First-principles data

[GFN1-xTB (tight binding)] SiC [P-6m2], ε_biax = +1.2% in the (0001) plane (remark: without LO-TO splitting): highest optical phonon frequency at Γ = 829 1/cm [measured: unstrained SiC (3C (zinc blende), F-43m): highest zone-centre phonon = 797.5 cm⁻¹ (292 K, FTIR reflectance)]
[GW (G0W0 from PBE)] SnSi₃ [P-4m2], applied [001]–[100] shear of +2.4%: theoretical band gap Eg = 0.51 eV
[PBEsol+U] B2 ScMg: volume = 22.6 Å3/atom
[r2SCAN+D3(BJ)] GaIn₃Te₂Se₂ [P3m1], under uniaxial strain of -1% in the [1-100] direction: unit-cell parameter a = 4.080 Å, lattice constant c = 34.47 Å, density = 5.496 g cm⁻³, average nearest-neighbour interatomic distance = 2.671 Å, shortest In–X distance (X in the first shell) = 2.601 Å, first-shell In bond distance (max.) = 2.799 Å
[WC] Ba3HfTi2O9 [Pmm2], +1.6% biaxial strain in the (001) plane, other dimensions held (remark: doubtful): directional harmonic mean hole mass ⟨1/mh*⟩⁻¹ = 1.232 m0
[r²SCAN] In2SbAs [P3m1]: lowest Γ-point phonon frequency excluding acoustic modes (imaginary reported as negative) = 29.33 1/cm
[rev-vdW-DF2] MgPbSe₂ [P-6m2]: volume = 33.3 Å3/atom
[PBEsol] SnPb₃Te₄ [P4/mmm]: volume = 32.9 Å3/atom